Formula; Symmetry; Case; Method; Remark; Result; measured
Au4GaPb; R3; pressure: 3 GPa; GGA-PBEsol; -; near-Fermi-level density of states (DOS, window half-width ≈ 0.2 eV) 0.346 states/eV per atom; -
Pb2MgMoO6; C2/m; -; GGA-PBE; doubtful; hole effective mass m_h* harmonically averaged over directions 0.704 m0; -
ordered Mg0.5Zn0.5O; Pm; +1% isotropic strain within the (010) plane; rigid-ion Morse (force field); -; "energy relative to the unstrained structure 1.040 meV per atom; mean in-plane stress (negative in compression) 1.445 GPa"; -
ordered Al0.5Ga0.5As; P1; -; GGA-PBEsol; -; formation energy -0.4 eV atom⁻¹; -
Fe2Co3Pt3; P-4m2; -; AM05; -; net magnetization 1.5 μB per atom; -
Al6PAs3Sb2; Pmm2; -; PET-MAD-S 1.6+D3(BJ) (machine-learned potential); -; "G_H 37.12 GPa; E_Hill 93.59 GPa; Poisson's ratio ν_H in the Hill approximation 0.261; H_V (empirical estimate) 5.605 GPa; polycrystalline longitudinal sound velocity 5.507 km/s; v_t (polycrystal) 3.132 km/s"; -
ordered AlAs0.5Sb0.5; R3m; -; GGA-PBE; -; hole effective mass m_h* harmonically averaged over directions 0.198 m0; -
Fe8Co7Ni; P4/mmm; -; MACE-MPA-0 (machine-learned potential); -; "G_H 99.74 GPa; E_Hill 257.2 GPa; elastic stiffness constant C11 285.7 GPa; elastic stiffness constant C12 164.5 GPa; elastic stiffness constant C13 163.5 GPa; elastic stiffness constant C33 276.5 GPa"; -
ScGa2AlN4; P-42m; -; GGA-PBEsol; without LO-TO splitting; maximum zone-center phonon frequency (no LO-TO splitting) 693 1/cm; -
SrPbTi2O6; P4/mmm; P4/mmm order with 67% unlike pairs; HSE; -; calculated VBM–CBM gap 2.7 eV; Pb0.5Sr0.5TiO3 (alloy): optical gap = 3.55 eV (film)
baddeleyite-type HfO2; -; -; revPBE; doubtful: it includes the strain energy of another functional's geometry; formation energy -3.3 eV atom⁻¹; formation enthalpy = -1145 kJ/mol (298 K, Barin thermochemical tables)
IrPtGeSi; Pm; -; GGA-PBEsol; -; volume 15 A^3/atom; -
YSc3InN5; R3m; +3.6% isotropic strain within the (0001) plane; GGA-PBEsol; -; "a 3.375 Å; unit-cell parameter c 38.67 Å; D_calc 5.336 g/cm3; mean nearest-neighbor separation 2.316 Å; shortest N nearest-neighbour distance 2.272 Å; first-shell N bond distance (max.) 2.390 Å"; -
In2GaP2Bi; P3m1; -1.5% biaxial strain in the (0001) plane; SevenNet-l3i5 (machine-learned potential); -; volume 28 A^3/atom; -
SnPtCo2O4; C2/m; +1.6% isotropic strain within the (001) plane; GGA-PBEsol; -; volume 11 A^3/atom; -
CdGa2Se4; I-4; fixed CdGa2S4 cell; GGA-PBEsol; -; static ε_r 11; unstrained CdGa2Se4 (I-4): static permittivity = 8.2 (along c)
ScLuAl2O6; R3; -; MACE-MPA-0 (machine-learned potential); -; minimum optical phonon frequency ω_min at the Γ point (imaginary modes negative) 161.7 1/cm; -
LuGaO3; P63/mmc; -; LDA; -; calculated direct band gap 2.722 eV; -
Sr2TiSnO6; P4/mmm; -; GGA-PBE; -; "D_calc 5.562 g/cm3; mean nearest-neighbor separation 2.155 Å; a 5.687 Å; unit-cell parameter c 4.041 Å; avg. NN distance at the Sr site (12 neighbors) 2.849 Å"; -
wurtzite AlSb; P63mc; -1.5% isotropic strain within the (0001) plane; LDA; -; calculated VBM–CBM gap 0.9 eV; unstrained AlSb (phase not stated): band gap = 1.6 eV (indirect, conduction minimum near X)
YSc4InN6; Cm; +1.2% shear deformation between [010] and [001]; GGA-PBEsol; doubtful; static ε_r 57; -
ordered Si2.5Ge0.5N4; Cc; +2% biaxial strain parallel to (001), zero out-of-plane strain; GFN1-xTB (tight binding); doubtful; hole effective mass m_h* harmonically averaged over directions 2.498 m0; -
Sn2GeSi5; Cmm2; -; MACE-MPA-0 (machine-learned potential); -; volume 24 A^3/atom; -
BaAuBi; P63/mmc; -; r²SCAN; -; K_0 44 GPa; -